Simulation summary

| compound | symmetry | case | functional | remark | result | measured |
|---|---|---|---|---|---|---|
| AgCsTe | P6$_{3}$/mmc | - | SevenNet-0 (machine-learned potential) | without LO-TO splitting | highest phonon wavenumber at q = 0 (without LO–TO splitting) 121 1/cm | - |
| AlGa$_{3}$Sb$_{3}$As | Cm | - | PBEsol | - | formation energy from the elements -0.15 eV per atom | - |
| Nb2AlC | R3m | - | OFR2 | - | formation energy from the elements -0.60 eV per atom | - |
| BaLaAu2Zn2 | P-3m1 | - | optB88-vdW | - | volume per atom 25.8 Å³/atom | - |
| InGaO3 | R3c | - | r2SCAN+D3(BJ)-ATM | - | calculated band gap E$_{g}$ 2.44 eV | InGaO3 (β-Ga2O3 type, C2/m): band gap 3.3 eV (approximate) |
| RuMnSrP$_{2}$ | I$\bar{4}$m2 | - | PBEsol+DMFT | not the ground state | max. long-lived d moment (PM state) 1.091 Bohr magnetons; largest instantaneous d-shell magnetic moment 2.184 Bohr magnetons; QP mass enhancement 1.925 | - |
| indium sesquioxide (In$_{2}$O$_{3}$) | R$\bar{3}$ | - | HSE06 | - | calculated band gap E$_{g}$ 2.79 eV | In2O3 (cubic, Ia-3): band gap 2.8 eV |
| NiNa$_{2}$O$_{2}$ | R$\bar{3}$m | - | PBEsol | - | volume per atom 13.6 Å³/atom | NiNa2O2 (Cmc21): volume 11.84 Å³/atom (diffraction) |
| YInSc$_{6}$N$_{8}$ | R3m | - | PET-OMat-S+D3(BJ) (machine-learned potential) | - | elastic stiffness coefficient c$_{44}$ 127.0 GPa; isotropic Poisson ratio (VRH) 0.215; v$_{L}$ (polycrystal) 8.542 km s⁻¹; isotropic aggregate V$_{S}$ 5.147 km s⁻¹; Debye characteristic temperature from elastic data 744.4 K | - |
| MoRh | R-3m | - | PET-OMAD-S (machine-learned potential) | - | volume per atom 14.3 Å³/atom | - |
| GeSiO4 | Cmmm | at 3 GPa | r2SCAN | - | lowest zone-center optical phonon frequency (negative if imaginary) 191.9 1/cm; Tr(κ$_{L}$)/3 at 300 K 59.90 W/(m·K); isotropic average of the lattice thermal conductivity tensor at 300 K in the absence of isotopic disorder 63.13 W/(m·K) | - |
| ZnFeBaF$_{6}$ | P312 | - | PBEsol | - | net magnetization 0.44 μ_B/atom | - |
| InScO$_{2}$ | P6$_{3}$/mmc | - | r2SCAN | without LO-TO splitting | highest phonon wavenumber at q = 0 (without LO–TO splitting) 582 1/cm | - |
| SrCa2LaRh | P4/mmm | on the lattice of SrCa2LaNi | r2SCAN | - | (ρλ)_c 20.92 10⁻¹⁶ Ω m² | - |
| Ti8PbGe3 | Imm2 | at 2.5 GPa | r2SCAN | - | maximum distance from Ge to its first-shell neighbors 2.975 Å; volume strain ε$_{V}$ -1.802 % | - |
| BiLi$_{2}$Rb | Fm$\bar{3}$m | - | r2SCAN+D3(BJ) | - | directionally averaged hole effective mass (harmonic mean) 0.192 m₀ | - |
| MoTa$_{4}$Nb$_{3}$ | P4/mmm | - | HSE06 | - | D(E) averaged from about 0.2 eV below to about 0.2 eV above E$_{F}$ 1.060 states/eV per atom | - |
| AcLaLi$_{4}$K$_{2}$As$_{4}$ | C2/m | - | HSE06 | - | calculated band gap E$_{g}$ 1.50 eV | - |
| TaZrSi | I4/mmm | - | optB86b-vdW | - | D(E) averaged from about 0.4 eV below to about 0.4 eV above E$_{F}$ 0.519 states/eV per atom | - |
| Al$_{3}$CoTa$_{2}$ | R$\bar{3}$m | at 2.5 GPa | r2SCAN | doubtful | c-axis Drude plasma frequency 3.620 eV | - |
| Hg$_{3}$MgSeTe$_{3}$ | Cm | - | MACE-MPA-0+D3(BJ) (machine-learned potential) | - | volume per atom 33.3 Å³/atom | - |
| VCuGa2 | P4/mmm | - | HSE06 | - | elastic stiffness coefficient c$_{13}$ 98.14 GPa; elastic stiffness coefficient c$_{33}$ 242.1 GPa; elastic stiffness coefficient c$_{44}$ 77.45 GPa; isotropic Poisson ratio (VRH) 0.264; v$_{L}$ (polycrystal) 5.688 km s⁻¹; isotropic aggregate V$_{S}$ 3.223 km s⁻¹ | - |
| GaScN$_{2}$ | R$\bar{3}$m | uniaxial strain ε = +2% along [0001] | r2SCAN+rVV10 | - | total energy per atom referenced to zero strain 5.363 meV atom⁻¹; axial stress under uniaxial loading (tensile positive) 8.337 GPa | - |
| SnCuInS$_{3}$ | P2$_{1}$/m | - | HSE06 | doubtful | electron band mass 0.60 m₀ | - |